Calculated properties

rigid-ion Morse (force field) gives BaSnO3 (space group Imma) (relaxed from Pnma) an atomic volume of 14.0 Å³ per atom. Measurements on BaSnO3 (Pm-3m) find a volume of 13.87 Å³/atom (diffraction). PBEsol gives HfRhGe (space group P-62m) an atomic volume of 16.0 Å³ per atom. PBE predicts that AlCo3 (space group Pm-3m) has an atomic volume of 11.4 Å³ per atom. MACE-MPA-0 (machine-learned potential) gives BeCdNF (space group P3m1) (at a pressure of 5 GPa) an atomic volume of 13.4 Å³ per atom.